Computed values

crystal  symmetry  system  experiment  theory  result
hcp Sc  -  -  Poisson's ratio 0.279 (hcp, α, 298 K), longitudinal speed of sound 5.57 km/s (polycrystal, transducer transit time), transverse speed of sound 3.07 km/s, Debye temperature 360 K (low-temperature value)  r²SCAN  in-plane ρλ product 14.79 10⁻¹⁶ Ω m²; product of resistivity and electron mean free path along the c direction 5.095 10⁻¹⁶ Ω m²; Poisson's ratio (Hill) 0.283; longitudinal sound velocity vl (polycrystalline) 5.558 km/s; S-wave velocity of the polycrystalline material 3.058 km/s; Debye temperature from elastic constants 347.5 K
ZrTiC  R3m  -  -  PW91  in-plane ρλ product 12.74 10⁻¹⁶ Ω m²; product of resistivity and electron mean free path along the c direction 22.19 10⁻¹⁶ Ω m²
C2HfNb  R-3m, #166  in the unit cell of HfZrC2  -  r²SCAN  in-plane ρλ product 11.38 10⁻¹⁶ Ω m²; product of resistivity and electron mean free path along the c direction 10.38 10⁻¹⁶ Ω m²
ordered Hf0.5Ti0.5B  P4/mmm, #123  in the unit cell of HfTiC2  -  GGA-PBEsol  in-plane ρλ product 6.210 10⁻¹⁶ Ω m²; product of resistivity and electron mean free path along the c direction 6.161 10⁻¹⁶ Ω m²
Ta3W  P4/mmm, #123  -  -  GGA-PBEsol  in-plane ρλ product 4.854 10⁻¹⁶ Ω m²; product of resistivity and electron mean free path along the c direction 5.790 10⁻¹⁶ Ω m²
Al3Mo2  I4/mmm, #139  -  -  GGA-PBEsol  in-plane ρλ product 11.39 10⁻¹⁶ Ω m²; product of resistivity and electron mean free path along the c direction 13.95 10⁻¹⁶ Ω m²; Poisson's ratio (Hill) 0.315
2H-Ag  -  (0001) in-plane biaxial strain of -0.5%  -  GGA-PBEsol  in-plane ρλ product 7.968 10⁻¹⁶ Ω m²; product of resistivity and electron mean free path along the c direction 8.718 10⁻¹⁶ Ω m²; half-trace of the in-plane stress tensor (compression negative) -0.996 GPa
beta-Sn  I41/amd  -0.8% biaxial strain in the (001) plane  -  r²SCAN  in-plane ρλ product 8.297 10⁻¹⁶ Ω m²; product of resistivity and electron mean free path along the c direction 9.499 10⁻¹⁶ Ω m²
AlB2-type B2Sc  P6/mmm, #191  -  -  GGA-PBEsol  in-plane ρλ product 9.071 10⁻¹⁶ Ω m²; product of resistivity and electron mean free path along the c direction 10.87 10⁻¹⁶ Ω m²
δ′-NbN  P63/mmc  +2% biaxial strain in the (0001) plane, other dimensions held  -  r²SCAN  in-plane ρλ product 27.54 10⁻¹⁶ Ω m²; product of resistivity and electron mean free path along the c direction 19.05 10⁻¹⁶ Ω m²; strain energy Es 21.22 meV/atom; half-trace of the in-plane stress tensor (compression negative) 15.23 GPa
Li  Im-3m  -1.5% biaxial strain in the (001) plane  -  optB88-vdW  in-plane ρλ product 9.334 10⁻¹⁶ Ω m²; product of resistivity and electron mean free path along the c direction 9.365 10⁻¹⁶ Ω m²; strain energy Es -0.111 meV/atom; half-trace of the in-plane stress tensor (compression negative) -0.070 GPa
B2 AuZn  Pm-3m  -0.5% uniaxial strain along [111]  -  r²SCAN  in-plane ρλ product 8.166 10⁻¹⁶ Ω m²; product of resistivity and electron mean free path along the c direction 8.041 10⁻¹⁶ Ω m²